DFT results

wurtzite beryllium monoxide by vdW-DF2 -> cell parameter a 2.735 Å, cell parameter along the c axis 4.450 Å [experiment: a = 2.698, c = 4.38 Å (wurtzite, 298 K)]
CdTbCsSe3 (Cmcm) by r2SCANh -> cell parameter a 4.283 Å, cell length b 16.116 Å, cell parameter along the c axis 11.173 Å [experiment: a = 4.261, b = 15.832, c = 11.11 Å (153 K, diffraction, on the paper's own axes)]
columbite-type magnesium metaniobate by BLYP -> cell parameter a 14.415 Å, cell length b 5.853 Å, cell parameter along the c axis 5.117 Å [experiment: a = 14.188, b = 5.7, c = 5.033 Å (diffraction, on the paper's own axes)]
L12 Rh3Ti by DFT (PBE) -> cell parameter a 3.848 Å [experiment: a = 3.822 Å (Cu3Au type)]